First-principles data

[r2SCAN] CsSb2F7 [Fmm2, #42]: net spin moment = 0.00 Bohr magnetons per atom
[r²SCAN0] NaTl2ScF6 [Fm-3m, #225]: heat of formation = -3.19 eV per atom
[r2SCAN] WReB2 [Amm2], no spin: average volume per atom = 10.2 Å^3/atom
[r2SCAN] CsIrO4 [Pbcm, #57]: D_calc = 7.01 g/cc, E_hull (compound itself excluded from the hull) = 136 meV atom⁻¹, atomization energy per atom = 4.07 eV per atom, density of states at the Fermi energy = 0.64 per eV per atom
[PBE] LuTiSi [P4/nmm, #129]: net spin moment = 0.00 Bohr magnetons per atom
[r²SCAN+rVV10] ZnSiAsP [I212121]: D_calc = 4.15 g/cc, E_hull (compound itself excluded from the hull) = 8 meV atom⁻¹, atomization energy per atom = 3.60 eV per atom
[r²SCAN+rVV10] TlSbF4 [Cmc2_1, #36]: average volume per atom = 19.8 Å^3/atom [experiment: TlSbF4 (P21/c): volume = 18.04 Å³/atom (diffraction)]
[r2SCAN] LiInO2 [Fd-3m, #227]: D_calc = 5.79 g/cc, E_hull (compound itself excluded from the hull) = 24 meV atom⁻¹, atomization energy per atom = 4.34 eV per atom
[a learned potential, on a structure that the potential relaxed and DFT didn't] NbNiB2 [Pnma, #62]: volume after relaxation with a machine-learning interatomic potential instead of DFT = 9.55 Å^3/atom, ΔEf with both energy and relaxation from an ML potential instead of DFT = -0.626 eV per atom, machine-learned force field energy above the hull of competing phases (MLFF-optimised geometry, not optimised by DFT) = 17 meV atom⁻¹
[r2SCAN] LiTlO2 [P2/m, #10]: D_calc = 7.73 g/cc
[PBE] Sm2ZrN3 [C2/m, #12]: heat of formation = -1.56 eV per atom
[r2SCAN] MgAgAs-type ErPtSb: average volume per atom = 23.2 Å^3/atom
[PBEsol] YPt4Be4 [P4/nmm]: net spin moment = 0.00 Bohr magnetons per atom
[r2SCAN] PbSn(BO3)2 [P-31c, #163]: computed min. direct gap = 4.59 eV
[PBEsol+DMFT at 600 K] La2CoPtO6 [P21/c]: magnetic-ion contribution to the states at the poorer edge of the DMFT gap (0 if there is no gap or a wide band sets it) = 16 %, DMFT lasting moment m averaged over the Co sites = 2.8 Bohr magnetons
[r²SCAN+rVV10] Rb2Te [P-1]: heat of formation = -1.06 eV per atom